Calculated properties

In the lab, YAlO3 (P63/mmc) shows a volume of 12.34 Å³/atom (diffraction). When rhombohedral yttrium orthoaluminate [R-3c] is calculated with PET-MAD-S 1.6+D3(BJ) (machine-learned potential), the volume is 10.0 Å³/atom. In the lab, MgAg (Pm-3m) shows a volume of 18.00 Å³/atom (diffraction). We ran MACE-MPA-0 (machine-learned potential) on MgAg [Pm-3m] and found that its volume is 18.5 Å³/atom. When cubic AlIn3Sb4 [Pm-3m] is calculated with PET-OMat-S (machine-learned potential), the volume is 27.8 Å³/atom. When orthorhombic Pd2PtAu2Ag [Amm2] is calculated with DFT-PBEsol, the volume is 15.7 Å³/atom. As measured, AgPt3 (Pm-3m) has a volume of 14.83 Å³/atom (diffraction). We ran PET-OMAD-S (machine-learned potential) on L12 AgPt3 [Pm-3m] and found that its volume is 15.3 Å³/atom. In experiments on C (Fd-3m), the volume is 5.67 Å³/atom (313 K, diffraction). We ran DFT-PBE on C [Fd-3m] and found that its volume is 5.7 Å³/atom. When monoclinic Sn2GeCSi8 [Cm] is calculated with DFT-r2SCAN, the volume is 21.8 Å³/atom. When orthorhombic AuCu2Sn [Ama2] is calculated with PET-OMAD-S (machine-learned potential), the volume is 15.7 Å³/atom. When rhombohedral GaBP2 [R3m] is calculated with MACE-MPA-0+D3(BJ) (machine-learned potential), the volume is 15.3 Å³/atom. When rhombohedral InAlGa2O6 [R3] is calculated with DFT-PBE, the volume is 10.5 Å³/atom. When InGaSe2 [R3m] is calculated with MACE-MPA-0+D3(BJ) (machine-learned potential), the volume is 27.1 Å³/atom. When tetragonal Sc5MnAl2C2 [I4/mmm] is calculated with MACE-MPA-0 (machine-learned potential), the volume is 17.0 Å³/atom.